Simulation summary

lanthanum copper oxysulfide (space group P4/nmm, No. 129), +0.5% biaxial strain in the (110) plane; DFT-PBE (remark: without LO-TO splitting); highest zone-center phonon 449 cm-1
α-quartz silicon dioxide (space group P3_121, No. 152); DFT-PBEsol (remark: without LO-TO splitting); highest zone-center phonon 1140 cm-1 [observed: highest zone-centre phonon = 1157 cm⁻¹ (1.5 K, infrared reflectivity fit)]
B4 zinc(II) oxide; MACE-MPA-0 (machine-learned potential) (remark: without LO-TO splitting); highest zone-center phonon 504 cm-1 [observed: highest zone-centre phonon = 552 cm⁻¹ (the silent B1 mode, at 10 K, by inelastic neutron scattering, on a single crystal)]
CoCs2AsI (space group Ima2, No. 46); PET-OMat-S (machine-learned potential) (remark: without LO-TO splitting); highest zone-center phonon 248 cm-1
Pb2HfTiO6 (lead hafnium titanium oxide) (space group P4mm, No. 99); SevenNet-0 (machine-learned potential) (remark: without LO-TO splitting); highest zone-center phonon 737 cm-1
Ti5C2N3 (space group R-3m); MACE-MPA-0 (machine-learned potential) (remark: without LO-TO splitting); highest zone-center phonon 646 cm-1
Pd2CuAg intermetallic (space group C2/m, No. 12); DFT-PBE (remark: without LO-TO splitting); highest zone-center phonon 211 cm-1
epsilon-indium(II) selenide (space group P-6m2, No. 187), +3% biaxial strain in the (0001) plane; PBE+D3(BJ) (remark: without LO-TO splitting); highest zone-center phonon 213 cm-1 [observed: unstrained InSe (P-6m2): highest zone-centre phonon = 226 cm⁻¹ (Raman scattering)]
Pb2ZrNbO6 (lead zirconium niobium oxide) (space group P4mm, No. 99); SevenNet-l3i5 (machine-learned potential) (remark: without LO-TO splitting); highest zone-center phonon 634 cm-1
InGa2As3 (indium gallium arsenide) (space group P3m1, No. 156); DFT-PBEsol (remark: without LO-TO splitting); highest zone-center phonon 254 cm-1
TiSiC2 (space group R3m, No. 160), +0.75% biaxial strain in the (0001) plane; PET-OMat-S+D3(BJ) (machine-learned potential) (remark: without LO-TO splitting); highest zone-center phonon 751 cm-1
CoPtAl5 (space group Cm); EAM (force field) (remark: without LO-TO splitting); highest zone-center phonon 316 cm-1
FeCo3PtNi3 (space group P-4m2); MACE-MPA-0 (machine-learned potential) (remark: without LO-TO splitting); highest zone-center phonon 236 cm-1
ZrSiN2O (space group P21); DFT (r2SCAN) (remark: without LO-TO splitting); highest zone-center phonon 970 cm-1
ZnHfP2 (zinc hafnium phosphide) (space group R3m, No. 160), at 4 GPa; DFT-PBE (remark: without LO-TO splitting); highest zone-center phonon 376 cm-1
yttrium oxyselenide (space group P-3m1, No. 164); DFT-PBEsol (remark: without LO-TO splitting); highest zone-center phonon 455 cm-1
GeSi7 (space group Pm), +1.2% uniaxial strain along [001]; GFN1-xTB (tight binding) (remark: without LO-TO splitting); highest zone-center phonon 439 cm-1
W3Ti2Al4 intermetallic (space group C222, No. 21); EAM (force field) (remark: without LO-TO splitting); highest zone-center phonon 333 cm-1
Na6CTe (space group Pmmm, No. 47); WC (remark: without LO-TO splitting); highest zone-center phonon 315 cm-1
ordered Sn0.125Si0.875 (space group P-43m, No. 215); DFT-PBEsol (remark: without LO-TO splitting); highest zone-center phonon 473 cm-1
gallium orthophosphate (space group I-4, No. 82); DFT-PBEsol (remark: without LO-TO splitting); highest zone-center phonon 1036 cm-1
LaGd3O6 (lanthanum gadolinium oxide) (space group P3m1, No. 156); MACE-MPA-0 (machine-learned potential) (remark: without LO-TO splitting); highest zone-center phonon 520 cm-1
FeSn2 (space group P4/mmm); MACE-MPA-0 (machine-learned potential) (remark: without LO-TO splitting); highest zone-center phonon 175 cm-1
Ag3In intermetallic (space group P-3m1, No. 164); DFT (LDA) (remark: without LO-TO splitting); highest zone-center phonon 193 cm-1